We ran revTPSS on D019 Fe3Ge (space group No. 194) and found that its total magnetic moment per atom is 1.62 μB/atom. In experiments on it, the saturation moment per atom is 1.43 μB (Ni3Sn type).

When VTa2C3 (space group No. 164) is calculated with PET-OMat-S (machine-learned potential) (remark: without LO-TO splitting), the top zone-centre optical mode is 630 cm⁻¹.

We ran PBE on SrRuO3 (space group P4/mmm) and found that its density of electronic states g(E) within roughly 0.4 eV on either side of the Fermi level is 0.605 states/eV per atom and its largest local spin magnetic moment μ_spin is 1.128 μ_B. As measured, SrRuO3 (Pnma) has an ordered moment of 1.4 μB (for Ru, at a low temperature, by neutron diffraction, on a powder).

When Ni3PdGe4 (space group No. 6) (uniaxially strained by +2% along [010]) is calculated with PBE, the a-axis length is 5.467 Å, the unit-cell edge length b is 3.590 Å, the c-axis lattice parameter is 5.932 Å, the density ρ is 8.175 g cm⁻³, the average nearest-neighbour interatomic distance is 2.397 Å and the minimum distance from Ni to its nearest neighbors is 2.333 Å.

When HfCuNaSe3 (space group No. 62) (uniaxially strained by +3.6% along [001]) is calculated with PBEsol, the longest Se–X distance (X = first-shell neighbor) is 2.976 Å and the average transverse strain is -0.958 %.

When AlMn3Mg2Te8 (space group No. 166) is calculated with revPBE, the density of electronic states g(E) within roughly 0.4 eV on either side of the Fermi level is 0.411 states/eV per atom, the spin polarisation in the vicinity of the Fermi level is 41.61 % and the largest local spin magnetic moment μ_spin is 3.624 μ_B.

When LiMoTa2 (space group No. 225) is calculated with LDA, the calculated E_gap is 0.00 eV.

When Pb3Ge (space group No. 12) is calculated with LDA, the density of electronic states g(E) within roughly 0.2 eV on either side of the Fermi level is 0.517 states/eV per atom.